## tetragonal As2 Cu1 O4 in P4/ncc
r2SCAN results
remark: not the ground state
V/N: 13.2 A^3/atom
measured: As2 Cu1 O4 (P42/mbc): volume = 14.69 Å³/atom (diffraction)

## NaLiCu2S2 in Imm2
r2SCAN results
conduction-band effective mass: 0.19 mₑ

## tetragonal ordered LaOBr0.25Cl0.25I0.5 in I4mm
MS2 results
conduction-band effective mass: 0.94 mₑ

## tetragonal Al3 Ta2 in P4/m
optB88-vdW results
formation energy: -0.24 eV/atom
measured: Al3 Ta2 (phase not stated): formation enthalpy = -94.6 kJ/mol, or -0.196 eV/atom (298 K, Knudsen effusion mass spectrometry)

## rhombohedral S1 Sn1 Y2 in R-3m
PBEsol results
N(E) within ~0.2 eV of E_F: 0.608 states/eV per atom
Fermi-surface average of v_F: 4.376 10⁵ m/s
G_H: 24.72 GPa
Young's modulus (Voigt–Reuss–Hill average): 67.13 GPa
c11: 104.5 GPa
c12: 51.00 GPa

## cubic BaSi2, +1% uniaxial strain along [001]
SevenNet-l3i5 (machine-learned potential) results
V/N: 25.9 A^3/atom
measured: unstrained BaSi2 (P-3m1): volume = 25.20 Å³/atom (diffraction)

## wurtzite ZnO in P63mc, -3% biaxial strain in the (10-10) plane
LDA results
remark: without LO-TO splitting
ω_max(Γ): 560 cm^-1
measured: unstrained ZnO (P63mc): highest zone-centre phonon = 551.7 cm⁻¹ (single crystal, 10 K, inelastic neutron scattering)

## monoclinic Ag3 Au1 C4 N4 S4 in Pm
HSE06 results
harmonic mean of the directional hole effective masses: 0.679 mₑ
frequency of the highest optical mode at Γ in the computed cell: 2259 cm^-1

## hexagonal Ge1 Pt1 Si1 in P-62m
optB88-vdW results
N(E) within ~0.2 eV of E_F: 0.368 states/eV per atom

## cubic Bi1 Ni1 Sc1 in F-43m, on the lattice of YNiBi
WC results
net magnetic moment μ: 0.00 μB/atom

## cubic F6 W1 Yb1 in Fm-3m
OFR2 results
N(E) within ~0.2 eV of E_F: 1.796 states/eV per atom

## cubic Cu1 Mg1 Pd2 in Fm-3m
WC results
N(E) within ~0.2 eV of E_F: 0.185 states/eV per atom
Fermi-surface average of v_F: 9.367 10⁵ m/s

## Ra2SrBr6 in P-62m, on the lattice of Ba2SrBr6
PBE0 results
calculated electronic band gap: 5.51 eV

## trigonal Be1 Mg1 Se6 Zn4 in P3m1
PBEsol results
c13: 38.04 GPa
c33: 119.9 GPa
c44: 21.99 GPa
Poisson's ratio (Voigt–Reuss–Hill average): 0.315
longitudinal sound velocity v_l (polycrystalline): 4.519 km s⁻¹
speed of sound (shear waves, polycrystal): 2.349 km s⁻¹

## monoclinic La1 Mo2 N6 Y1 in Pm
HSE06 results
remark: doubtful: the cell and its end members may not have kept one structure
mixing energy relative to YMoN3 and LaMoN3 in the P21/m structure: 17.46 meV per atom

## rhombohedral B1 Br2 Mg1 Na1 O3 Zn1 in R3
PBE0 results
calculated electronic band gap: 6.04 eV